Calculated properties

Os2Pt (Cmcm) | DFT-r2SCAN | atomic volume 14.5 Å³ per atom
Ru₂Si₃ (Pbcn) | DFT-r2SCAN | atomic volume 13.7 Å³ per atom [lab value: volume 13.45 Å³/atom (diffraction)]
HgSnS₃ (Cc) | DFT-r2SCAN | atomic volume 27.8 Å³ per atom
Ca2Pd4Ge3 (Cmcm) | DFT-r2SCAN | atomic volume 19.7 Å³ per atom